Calculated properties

[PBEsol] hexagonal TiHfN2 (P-6m2, hexagonal): bulk modulus = 279 GPa
[MACE-MPA-0 (machine-learned potential)] Hg6S5Se (P3m1): bulk modulus = 46 GPa
[MACE-MPA-0 (machine-learned potential)] rock-salt CrN (Fm-3m) (remark: not the ground state): bulk modulus = 145 GPa [experiment: bulk modulus = 257 GPa (powder, 300 K, synchrotron X-ray diffraction in a large-volume press)]
[PBEsol] tetragonal Cs3RbBrICl2 (P4/mmm, tetragonal): bulk modulus = 13 GPa